First-principles data

## trigonal Mg$_2$Nb$_2$C (P-3m1)
DFT-r2SCAN results
bulk modulus: 98 GPa

## rhombohedral BiB$_3$O$_6$ (R3)
DFT-r2SCAN results
bulk modulus: 160 GPa
lab value: BiB3O6 (C2): bulk modulus 38 GPa (high-pressure powder XRD)

## monoclinic Ba$_5$PbP$_2$ (C2/c)
r2SCAN+rVV10 results
bulk modulus: 29 GPa

## CaAu2GaAl (P4/nmm)
DFT-r2SCAN results
bulk modulus: 89 GPa

## tetragonal AgIn$_3$As$_2$Te$_2$ (P-4m2)
r2SCAN+rVV10 results
bulk modulus: 51 GPa

## tetragonal PtHgGa (P4/nmm)
DFT-r2SCAN results
bulk modulus: 105 GPa

## orthorhombic ScPt (Cmcm)
DFT-PBE results
bulk modulus: 119 GPa

## KEuCl3 (R-3)
r2SCAN+rVV10 results
bulk modulus: 21 GPa

## orthorhombic HoAu$_3$ (Pmmn)
DFT-r2SCAN results
bulk modulus: 118 GPa

## orthorhombic Ba$_3$Ir$_7$Zn$_4$In$_4$ (Cmmm)
DFT-r2SCAN results
bulk modulus: 110 GPa

## tetragonal NbGa$_3$ (I4/mmm)
DFT-r2SCAN results
bulk modulus: 137 GPa

## hexagonal Ba$_5$In$_5$Pb (P-6m2)
DFT-r2SCAN results
bulk modulus: 29 GPa

## hexagonal Y$_2$Os$_3$Pt (P6$_3$/mmc), without spin polarization
DFT-PBE results
bulk modulus: 196 GPa

## rhombohedral FeAl$_2$CrO$_6$ (R3)
r2SCAN+U results
bulk modulus: 236 GPa

## hexagonal EuIn$_2$ (P6$_3$/mmc)
DFT-r2SCAN results
bulk modulus: 44 GPa

## tetragonal YCo$_4$B$_4$ (P4$_2$/n)
DFT-r2SCAN results
bulk modulus: 233 GPa